1. Ba₂Ca₇ (space group P-31m): HSE06 (remark: doubtful: it includes the strain energy of another functional's geometry) formation enthalpy 0.03 eV atom⁻¹
2. Na3Ca3AlP4 (space group P63mc): r²SCAN lattice parameter a 9.158 Å, unit cell dimension c 7.023 Å [experimental value: a = 9.165, c = 7.027 Å (200 K, diffraction)]
3. elpasolite-type K₂LiFeF₆, Br_F, 1/24 substitution: r²SCAN-L (remark: doubtful: it includes the strain energy of another functional's geometry) substitution energy E_sub 3.50 eV
4. AuSn4 (space group I41/a), (110) surface, 8.8 Å film: BEEF-vdW E_vac − E_F 4.20 eV
5. Ga₃Al₄As₇ (space group Cm), neutral V_As (site 6 of 7), vs. pure elements, 28 atoms/cell: PBEsol+D3(BJ) (remark: doubtful: it includes the strain energy of another functional's geometry) defect formation enthalpy ΔH_f 3.73 eV
6. RuRhAl₂ (space group Fm-3m), Ir_Rh, 1/8 substitution: OFR2 (remark: doubtful) electronic DOS in a window of about ±0.4 eV centered on the Fermi energy 0.407 states/eV per atom
7. ZrIrIn₅ (space group P4/mmm), Hf_Zr, 1/4 substitution: vdW-DF-cx (remark: doubtful: it includes the strain energy of another functional's geometry) substitution energy E_sub 0.65 eV
8. Mg₅PbNb₂Ir₈ (space group Cmmm), middle pair: r²SCAN (remark: doubtful: the average over energy may be far from the value at the Fermi level itself, and can even change the other way) electronic DOS in a window of about ±0.4 eV centered on the Fermi energy 0.371 states/eV per atom